La1 Te3 (space group Cmcm) by LAK -> formation energy per atom -1.10 eV/atom
AuGa2 (space group Fm-3m) by HSEsol -> bulk modulus B 96 GPa
CaTa2O6 (space group Pnma) by HSE06+D3 -> theoretical Eg (direct) 5.23 eV
P2 Se6 Sn2 (space group P21/c) by vdW-DF2 (remark: it relaxed far from the starting structure) -> cell parameter a 7.295 angstrom, b lattice parameter 7.893 angstrom, unit-cell parameter c 12.536 angstrom, ∠(a, c) 124.13 degrees; vs experiment: a = 6.808, b = 7.682, c = 11.667 Å (single crystal, 293 K, single-crystal X-ray diffraction, on the paper's own axes)
Al2 Ce1 (space group Fd-3m) by HSE06 -> spin magnetic moment of Ce 1.11 Bohr magnetons; vs experiment: ordered moment 0.8 μB (for Ce, approximate amplitude of sinusoidally modulated moment (spin density wave))
rock-salt YSb (space group Fm-3m) by HSE06 -> bulk modulus B 64 GPa; vs experiment: bulk modulus 58 GPa (synchrotron powder X-ray diffraction under pressure)
akimotoite (MgSiO3) by LDA -> stiffness matrix element C33 372 GPa, stiffness matrix element C44 111 GPa, stiffness matrix element C66 153 GPa; vs experiment: C33 382 GPa (ilmenite, single crystal), C44 106 GPa (ilmenite structure, 298 K), C66 152 GPa (ilmenite, single crystal)
rhombohedral SbI3 by GGA-PBE -> formation energy per atom -0.36 eV/atom; vs experiment: formation enthalpy -100.5 kJ/mol (298 K)
rock-salt EuO by B3LYP -> orientation-averaged shear modulus G 59.3 GPa, isotropic Young's modulus 146 GPa, aggregate Poisson's ratio 0.228, stiffness matrix element C11 173 GPa, stiffness matrix element C12 47.1 GPa, stiffness matrix element C13 47.1 GPa; vs experiment: C11 190 GPa (ultrasonic velocity), C12 42 GPa (ultrasonic velocity)
B8 Ce15 N25 (space group R-3c) by r²SCAN+rVV10 -> spin magnetic moment of Ce 0.56 Bohr magnetons
B6 P1 (space group R-3m), on the r2SCAN structure by r²SCANh -> theoretical bandgap energy 3.19 eV; vs experiment: band gap 3.3 eV (boron carbide type, 300 K, indirect, E perpendicular to c, optical absorption)
pyrochlore La2Hf2O7 (space group Fd-3m) by optB86b-vdW -> cell volume per atom 14.2 Å³/atom
rock-salt RbCl (space group Fm-3m) by LDA (remark: of the electrons alone, at long wavelengths) -> RI 1.59, birefringence Δn 0.000; vs experiment: refractive index 1.493 (cubic, at 589 nm, 298 K)
C1 K1 N1 (space group Pmmn) by r²SCAN -> orientation-averaged shear modulus G 6.13 GPa, isotropic Young's modulus 16.5 GPa
AgBiP2Se6 (space group R-3), on the r2SCAN+rVV10 structure by B3LYP (remark: it relaxed far from the starting structure) -> theoretical bandgap energy 2.39 eV; vs experiment: band gap 1.44 eV (single crystal, optical transmission)
orthorhombic PrScO3, on the r2SCAN structure by an optimally tuned hybrid (remark: 4f levels left out) -> theoretical Eg (direct) 6.69 eV; vs experiment: band gap 4.74 eV
η-TiNi3 (space group P63/mmc) by r²SCAN+D4 -> formation energy per atom -0.46 eV/atom; vs experiment: formation enthalpy -168.8 kJ/mol, or -0.4374 eV/atom (298 K, direct synthesis calorimetry)
tellurantimony (Sb2Te3), on the r2SCAN+rVV10 structure by LC-ωPBE -> theoretical Eg (direct) 3.56 eV
chalcopyrite CuGaTe2 by PBE+D3 -> cell volume per atom 27.0 Å³/atom
C15 NbCo2 by BEEF-vdW -> magnetic moment per atom 0.25 μ_B/atom
L12 ScRh3 by AM05 -> cell volume per atom 14.4 Å³/atom; vs experiment: volume 14.83 Å³/atom (diffraction)
S3 Ti1 (space group P21/m) by B3LYP (remark: it relaxed far from the starting structure) -> formation energy per atom -1.07 eV/atom
Ba1 In2 La2 S7 (space group Pbam) by r²SCAN -> b lattice parameter 12.504 angstrom, unit-cell parameter c 4.088 angstrom
zinc-blende CdTe by HSE06 -> cell volume per atom 35.5 Å³/atom; vs experiment: volume 34.01 Å³/atom (diffraction)
cubic SrF2 (space group Fm-3m) by vdW-DF-cx -> Γ-point TO mode frequency 214 cm⁻¹; vs experiment: zone-centre TO phonon 217 cm⁻¹ (fluorite, F1u mode, infrared)
monoclinic CuF2 (space group P21/c) by OFR2 -> spin magnetic moment of Cu 0.66 Bohr magnetons; vs experiment: ordered moment 0.75 μB (for Cu, at 1.9 K, by neutron diffraction, on a powder)
α-FeP4, on the r2SCAN structure by evGW0 -> theoretical Eg (direct) 1.26 eV; vs experiment: band gap 0.32 eV (monoclinic, 300 K, thermal gap, twice the resistivity activation energy, resistivity vs temperature)
1T-NiTe2 (space group P-3m1) by vdW-DF3-opt2 -> magnetic moment per atom 0.00 μ_B/atom
rock-salt LaS (space group Fm-3m) by BLYP -> formation energy per atom -2.19 eV/atom; vs experiment: formation enthalpy -456 kJ/mol (298 K)
cubanite (CuFe2S3) (space group Pnma) by BEEF-vdW (remark: in its own antiferromagnetic order) -> magnetic moment per atom 0.00 μ_B/atom
LaCoGe3 (space group I4mm) by optB88-vdW -> cell volume per atom 19.0 Å³/atom; vs experiment: volume 18.67 Å³/atom (diffraction)
hetaerolite (ZnMn2O4) by vdW-DF-cx -> cell parameter a 5.686 angstrom, unit-cell parameter c 9.235 angstrom; vs experiment: a = 5.72, c = 9.24 Å (hetaerolite)